First-principles data

Ta3MoN2 [P3m1], (0001) biaxial strain, ε = +3% by optB88-vdW → calculated band gap 0.00 eV
La3Ru2Pb3 [C2/m] by r2SCAN → K0 67 GPa
Na6Si2O7 [P2/c], +2% biaxial strain in the (001) plane by r²SCAN+D3(BJ) → calculated band gap 3.96 eV
UCoAl [P-62m], (0001) biaxial strain, ε = +0.75% by PET-OMat-S (machine-learned potential) → volume per atom 16.7 Å3/atom
Gd4SnPTe2 [Imma], C2/m ordering, 62% unlike pairs by PBEsol → K0 63 GPa
AuPd2InSn4 [P-3m1] by HSE06 → E_form -0.34 eV/atom
Ni2In-type barium fluoride, at 8 gigapascals by PBEsol → volume per atom 14.8 Å3/atom [measured: BaF2 (Fm-3m) at ambient pressure: volume 19.86 Å³/atom (diffraction)]
Ti3Co3GeSi2 [P-6] by r2SCAN → volume per atom 13.0 Å3/atom
NbAs2 [C2/m], started as C2 by PET-OMat-S (machine-learned potential) → elastic-constant Debye temperature TD 387.6 K
Ti3CrN4 [R-3m] by PBEsol → calculated band gap 0.00 eV
Ba2ScBiO6 [Fm-3m] by WC → volume per atom 14.6 Å3/atom
Ti2V2SiGe [I4mm], at the lattice parameters of Hf2V2SiGe by LDA → density of electronic states g(E) within roughly 0.2 eV on either side of the Fermi level 0.657 states/eV per atom